Calculated properties

Q: What does DFT-r2SCAN give for orthorhombic CaI2 (calcium iodide) in Pnnm?
A: The theoretical smallest valence-to-conduction band gap at the same k-point is 3.898 eV.

Task: estimate the DFT-PBE result for tetragonal SnAlAsSe in P4/mmm.
Answer: density of states N(E) averaged over approximately EF ± 0.2 eV 0.263 states/eV per atom, average Fermi velocity 9.427 10⁵ m/s, shear modulus (VRH average) 36.41 GPa, polycrystalline Young's modulus (Hill) 91.32 GPa, elastic constant C11 109.8 GPa and elastic constant C12 53.72 GPa

Q: What does HSE03 give for TaNbP2 in Imm2 (+2.4% biaxial strain in the (010) plane)?
A: The theoretical E_gap is 0.00 eV.

Q: What does GW (G0W0 from PBE) give for orthorhombic SiSe2 (silicon diselenide) in Ibam (+1.5% equibiaxial strain in (100))?
A: The theoretical E_gap is 2.88 eV.
Measurements on unstrained SiSe2 (phase not stated) find a band gap of 2.4 eV.

Q: What does PBE+D3 give for AgO4I in I-42m (+2.4% biaxial strain in the (001) plane)?
A: The average volume per atom is 17.1 Å3/atom.
Measurements on unstrained AgO4I (I41/a) find a volume of 14.51 Å³/atom (diffraction).

Task: estimate the DFT-r2SCAN result for zinc-blende GaP in F-43m (+2% uniaxial strain along [110], other dimensions held).
Answer: harmonic mean of the directional hole effective masses 0.230 m_e, E_strained − E_unstrained 3.930 meV/atom and uniaxial tensile stress (negative in compression) 3.316 GPa
Measurements on unstrained GaP (cubic, F-43m) find a hole mass of 0.6 m_e.

Task: estimate the PET-OMAD-S (machine-learned potential) result for cubic GeTe in Fm-3m.
Answer: average volume per atom 25.7 Å3/atom
Experimentally, it has a volume of 26.81 Å³/atom (diffraction).

Task: estimate the DFT-PBE result for rhombohedral LuAl3O6 in R3 (remark: without LO-TO splitting).
Answer: highest-frequency Γ mode without LO–TO splitting 709 cm^-1

Task: estimate the DFT (LDA) result for monoclinic OsCoSb4 in P2/m (+1% equibiaxial strain in (001)).
Answer: length of lattice vector a 5.799 Å, b-axis length 3.275 Å, lattice constant c 6.462 Å, density 9.963 g/cm³, average nearest-neighbor distance 2.531 Å and minimum first-shell distance around Sb 2.496 Å

Task: estimate the DFT-r2SCAN result for ZrVN2 in P4/mmm.
Answer: density of states N(E) averaged over approximately EF ± 0.2 eV 0.412 states/eV per atom and average Fermi velocity 4.341 10⁵ m/s

Task: estimate the rev-vdW-DF2 result for trigonal TiTaS4 in P-3m1.
Answer: average volume per atom 18.9 Å3/atom

Task: estimate the PET-OMat-S (machine-learned potential) result for monoclinic AlAgCu2 in P2/m.
Answer: average volume per atom 14.1 Å3/atom

Task: estimate the DFT-r2SCAN result for orthorhombic ScBN2 in Amm2.
Answer: theoretical E_gap 0.00 eV

Q: What does DFT (LDA) give for monoclinic PbSnSTe in C2/m?
A: The lowest ω_opt(Γ) (< 0 if imaginary) is -28.16 cm^-1.

Q: What does DFT-HSE06 give for trigonal BiVS2Se2 in P3m1?
A: The maximum site-projected spin moment is 1.266 Bohr magnetons.

Task: estimate the MACE-MPA-0 (machine-learned potential) result for rhombohedral GaAlO3 in R3.
Answer: average volume per atom 9.3 Å3/atom

Task: estimate the DFT-PBE result for Au4SSe in Amm2 (remark: doubtful).
Answer: average nearest-neighbor distance 2.417 Å, length of lattice vector a 7.327 Å and lattice constant c 9.133 Å

Task: estimate the DFT-PBE result for a 2D slab of HfTiSe4 (+1.5% in-plane biaxial strain).
Answer: electron affinity χ 5.32 eV

Q: What does DFT-PBEsol give for NbTi3Si3Ge in Pm (+4.5% shear strain between [010] and [001])?
A: The average nearest-neighbor distance is 2.520 Å, the minimum first-shell distance around Nb is 2.531 Å and the d_max from Nb to its first coordination shell is 2.968 Å.

Q: What does DFT-PBE give for tetragonal CdO (cadmium oxide) in P42/mnm?
A: The lowest ω_opt(Γ) (< 0 if imaginary) is 32.91 cm^-1.

Task: estimate the rSCAN result for hexagonal nickel selenide in P63/mmc.
Answer: density of states N(E) averaged over approximately EF ± 0.2 eV 0.634 states/eV per atom and average Fermi velocity 4.117 10⁵ m/s

Task: estimate the DFT-PBEsol result for MnFeIn4O8 in F-43m (remark: not the ground state; doubtful).
Answer: density of states N(E) averaged over approximately EF ± 0.4 eV 0.233 states/eV per atom and DOS spin polarization near EF -90.30 %

Q: What does DFT-r2SCAN give for orthorhombic BaTeF6 in Fdd2 (under uniaxial strain of +1% in the [010] direction) (remark: doubtful)?
A: The harmonic mean of the directional hole effective masses is 4.621 m_e.

Q: What does DFT-PBEsol give for tetragonal ZrVF6 in I4/mmm?
A: The length of lattice vector a is 5.712 Å, the lattice constant c is 8.073 Å, the density is 3.230 g/cm³ and the average nearest-neighbor distance is 2.018 Å.